formula	symmetry	case	theory	remark	atomic volume [Å³/atom]	lab value
Ba3SiF2	Immm	-	PBEsol	-	27.0	-
MgCd4S3Se2	R3m	-	PBEsol	-	25.6	-
Cs2InBiBr6	Fm-3m	-	HSE06	-	42.2	-
Pb7S6Te	R-3m	-	PBEsol	-	26.6	-
Ge4SPoTe2	Fmm2	+1.6% biaxial strain in the (001) plane	PET-MAD-S 1.6 (machine-learned potential)	-	27.8	-
Fe2PtNi3	P4/mmm	-	PET-OMat-S (machine-learned potential)	-	12.0	-
Y2Pt	Pnma	+1% biaxial strain in the (100) plane	PBEsol	-	24.4	-
UGeO4	I41/amd	-	HSE06	-	13.6	UGeO4 (I41/a): volume = 12.09 Å³/atom (diffraction)
La4Ni6Pt2SiGe7	I-42m	-	r2SCAN	-	17.4	-
C6H5ClN2	P-1	-	PET-MAD-S 1.6+D3(BJ) (machine-learned potential)	-	11.4	volume = 12.61 Å³/atom (123 K, diffraction)
isoferroplatinum (FePt3)	-	+1.6% biaxial strain in the (001) plane	SCAN+rVV10	not the ground state	14.3	unstrained FePt3 (Pm-3m): volume = 14.42 Å³/atom (diffraction)
K4InBrCl4	Cm	-	r2SCAN	-	32.3	-
TaNb3Au8	Immm	-	PBEsol	-	16.8	-
IrGa2O6	Pnnm	-	PET-OMat-S (machine-learned potential)	-	11.2	-
La2NiIn4Ge2	I4/mmm	-	r2SCAN	-	23.8	-
LiFeSe2	I-42d	-	PBEsol	not the ground state	20.9	-